| Crystal | Symmetry | System | measured | Method | Remark | Result |
|---|---|---|---|---|---|---|
| TiSi₃C₄ | R3m | - | - | DFT-PBEsol | - | elastic constant C13 84.06 GPa; elastic constant C33 454.4 GPa; elastic constant C44 31.90 GPa; Poisson's ratio (Hill average) 0.318 |
| Be₄Te₃O | P4̄3m | - | - | DFT-PBEsol | - | longitudinal speed of sound in a polycrystal 5.173 km/s; transverse speed of sound in a polycrystal 2.986 km/s; elastic Debye temperature 381.9 K |
| palladium diselenide | P2₁/c | +1% (001) biaxial strain | unstrained PdSe2 (Pbca): volume 21.20 Å³/atom (diffraction) | rVV10 | - | volume 22.9 Å³ per atom |
| In₂Ga₃As₄Sb | R3m | +2% (0001) biaxial strain | - | DFT-r2SCAN | - | energy relative to the unstrained cell 7.870 meV/atom; mean in-plane stress, positive in tension 2.323 GPa |
| CaSr₂As₂ | P3̄m1 | - | - | DFT-r2SCAN | - | volume 31.1 Å³ per atom |
| TaWV₂Ge₂ | P4mm | - | - | PET-MAD-S 1.6 (machine-learned potential) | doubtful: the cell is unstable against strain in DFT | bulk modulus 200 GPa |
| awaruite (Ni₃Fe) | - | - | ordered moment 2.75 μB (for Fe, neutron diffraction) | AM05+SOC | - | density of states within about 0.2 eV of the Fermi level 0.765 states/eV per atom; largest spin moment on one atom 2.851 μB; largest orbital moment on one atom, in size 0.057 μB |
| CaNiF₆ | R3̄ | - | - | OFR2 | - | computed smallest direct gap 1.882 eV |